When N substituting for O in Ba2UNiO6 (Fm-3m) (1 in 18) is calculated with DFT-PBEsol, the length of lattice vector a is 8.227 Å, the ⟨d⟩ from the doped site to its 2 NNs is 1.972 Å and the relative change in mean atomic volume is -0.859 %. Experimentally, Hf2CSe (P63/mmc) has a = 3.42 Å (powder, 303 K, X-ray diffraction). When Hf2CSe (P63/mmc) is calculated with DFT (r2SCAN), the length of lattice vector a is 3.435 Å and the c-axis lattice parameter is 12.41 Å.